Formula, Symmetry, lab value, Functional, Remark, Highest phonon wavenumber at q = 0 (without LO–TO splitting) [cm-1]
scandium vanadate, P2/c, "ScVO4 (I41/a): highest zone-centre phonon 826.1 cm⁻¹ (powder, Raman)", PET-OMat-S (machine-learned potential), without LO-TO splitting, 798
V7Co, I4/mmm, -, MEAM (force field), without LO-TO splitting, 253
PtGaSi, P4/nmm, -, PBEsol, without LO-TO splitting, 317
Ag3Cu7, P4/mmm, -, PBEsol, without LO-TO splitting, 245